Calculated properties

LiSi in P3m1 was studied in HSE06+D3(BJ) (remark: doubtful: it includes the strain energy of another functional's geometry), where its formation energy per atom equals -0.12 eV/atom. When LiSi (I41/a) is measured, the formation enthalpy is -36.61 kJ/mol (powder, 298 K). Within MACE-MPA-0 (machine-learned potential), cubic HfIn$_{3}$N$_{4}$ in #221 is found to have a formation energy per atom of -0.14 eV/atom. trigonal BaMg$_{2}$SbBi in #156 was studied in r2SCAN meta-GGA, where its formation energy per atom equals -0.88 eV/atom. Within DFT-LDA, trigonal Sc$_{3}$InY$_{2}$N$_{6}$ in #156 (remark: doubtful: it includes the strain energy of another functional's geometry) is found to have a formation energy per atom of -1.82 eV/atom. tetragonal CaZn$_{3}$Al in #107 was studied in PET-OMat-S (machine-learned potential), where its formation energy per atom equals -0.23 eV/atom. Within r2SCAN meta-GGA, PtSi in P4/nmm is found to have a formation energy per atom of -0.62 eV/atom. When PtSi (Pnma) is measured, the formation enthalpy is -120 kJ/mol, or -0.62 eV/atom (298.15 K). Within PET-OMat-S (machine-learned potential), tetragonal Ir$_{2}$CoAl$_{3}$ in #123 is found to have a formation energy per atom of -0.84 eV/atom. tetragonal TaNbRu$_{4}$Pt$_{2}$ in #139 was studied in DFT (PBEsol), where its formation energy per atom equals -0.44 eV/atom. LiGeP in P3m1 was studied in PET-MAD-S 1.6+D3(BJ) (machine-learned potential), where its formation energy per atom equals -0.36 eV/atom. cubic AgAlSn in #216 was studied in r2SCAN meta-GGA, where its formation energy per atom equals 0.11 eV/atom. Within DFT (PBEsol), Mg2VO3 in C2/m is found to have a formation energy per atom of -2.39 eV/atom. tetragonal RbKLi$_{2}$Se$_{2}$ in #99 was studied in r2SCAN meta-GGA, where its formation energy per atom equals -1.41 eV/atom. Within r2SCAN+D3(BJ)-ATM, TaCsOBr2Cl2 in C2, No. 5 is found to have a formation energy per atom of -2.07 eV/atom. Within r2SCAN+SOC, orthorhombic Ru$_{3}$AuAl$_{4}$ in #47 is found to have a formation energy per atom of -0.73 eV/atom. In2AlGaTe4 in Cm was studied in HSE06 hybrid DFT, where its formation energy per atom equals -0.41 eV/atom. Sn4SiGe3 in P3m1 was studied in r2SCAN meta-GGA, where its formation energy per atom equals 0.06 eV/atom. Within RPA@r2SCAN, tetragonal Sr$_{2}$In$_{2}$O$_{5}$ in #123 is found to have a formation energy per atom of -2.29 eV/atom. Within r2SCAN meta-GGA, tetragonal TaNb$_{2}$Ga in #123 is found to have a formation energy per atom of -0.24 eV/atom. CaAlSb in I4/mmm was studied in r2SCAN meta-GGA, where its formation energy per atom equals -0.54 eV/atom. cubic ZnNi$_{2}$Sb in #225 was studied in SevenNet-0 (machine-learned potential), where its formation energy per atom equals -0.11 eV/atom. tetragonal Hf$_{2}$Zr$_{3}$Zn in #123 was studied in DFT (PBEsol), where its formation energy per atom equals -0.07 eV/atom. Within LAK, TiSi3Ge4 in Pm (remark: doubtful: it includes the strain energy of another functional's geometry) is found to have a formation energy per atom of 0.24 eV/atom. Ag2HfCl6 in P-31m was studied in r2SCAN+rVV10, where its formation energy per atom equals -1.50 eV/atom. Within r2SCAN+SOC, tetragonal Hf$_{5}$In in #123 is found to have a formation energy per atom of -0.02 eV/atom.